Computed values

Formula, Symmetry, Theory, Remark, Formation energy [eV atom⁻¹], measured
BeZn2Se2Te, P3m1, LAK, -, -0.75, -
YSc3C2Se2, "P3m1, #156", SCAN+rVV10, doubtful: it includes the strain energy of another functional's geometry, -1.38, -
barium aluminate, "Ama2, #40", MACE-MPA-0 (machine-learned potential), -, -3.20, "BaAl2O4 (P63): formation enthalpy -2324 kJ/mol, or -3.441 eV/atom (298 K, Kubaschewski's thermochemical tables)"
dititanium carbide, "P42/mnm, #136", hybrid DFT (HSE06), doubtful: it includes the strain energy of another functional's geometry, -0.78, -
ordered BeTe0.25S0.75, "Pm, #6", rVV10, -, -0.80, -
Sr2HfAlO6, "Fm-3m, #225", rSCAN, doubtful: it includes the strain energy of another functional's geometry, -3.33, -
KLuTe2, "R-3m, #166", AM05, -, -1.35, -
Ba2CN2Br2, C2/m, DFT (LDA), doubtful: it includes the strain energy of another functional's geometry, -1.67, -